Simulation summary

crystal	symmetry	case	experiment	method	remark	result
δ-AuSn	-	+1% uniaxial strain along [11-20], other dimensions held	-	SOGGA	without LO-TO splitting	highest phonon wavenumber at q = 0 (without LO–TO splitting) 168 cm-1
tetragonal Cu1 P2 Te2 Tl3	P-4m2	-	-	GGA-PBEsol	-	elastic constant C44 27.64 GPa; Poisson's ratio ν_H in the Hill approximation 0.326; aggregate compressional wave velocity V_P 3.257 km s⁻¹; transverse sound velocity v_t of the polycrystalline aggregate 1.657 km s⁻¹; Debye temperature (elastic) 180.1 K
monoclinic Bi1 Nb1 O6 Pb2	C2/m	-	-	HSE	-	formation enthalpy -1.62 eV atom⁻¹
rhombohedral Au3 Nb1 Se3 Te1	R3m	-	-	DFT-LDA	-	formation enthalpy -0.08 eV atom⁻¹
tetragonal Cu1 Ga3 P2 Se2	P-4m2	-	-	r2SCAN+D3(BJ)	-	volume 20.9 Å^3/atom
monoclinic In1 S4 Sb1	C2/m	-	-	HSE	-	theoretical bandgap energy 1.30 eV
orthorhombic Ge4 Si2 W3	C222	-	-	GGA-PBEsol	-	Debye temperature (elastic) 441.2 K
WRuSiGe3	Cm	-	-	r²SCAN	-	DOS near E_F (about ±0.2 eV) 0.366 states/eV per atom; orientationally averaged unscreened plasma frequency 4.054 eV; direction-averaged ρλ 16.22 10⁻¹⁶ Ω m²
trigonal Ge1 I6 Rb1 Sb1	P312	-	-	GGA-PBEsol	without LO-TO splitting	highest phonon wavenumber at q = 0 (without LO–TO splitting) 165 cm-1
rock-salt InAs	Fm-3m	-2% biaxial strain in the (001) plane	unstrained InAs (F-43m): volume = 27.79 Å³/atom (diffraction)	GFN1-xTB (tight binding)	-	volume 18.7 Å^3/atom
cubic Ag1 Au1 Ba1 Sr1	F-43m	-	-	GGA-PBEsol	-	elastic constant C44 16.31 GPa; orientationally averaged unscreened plasma frequency 4.544 eV; direction-averaged ρλ 13.68 10⁻¹⁶ Ω m²; Poisson's ratio ν_H in the Hill approximation 0.308; aggregate compressional wave velocity V_P 2.746 km s⁻¹; transverse sound velocity v_t of the polycrystalline aggregate 1.446 km s⁻¹
trigonal As3 Ga1 In5 P3	P3m1	-	-	HSE	-	theoretical bandgap energy 0.72 eV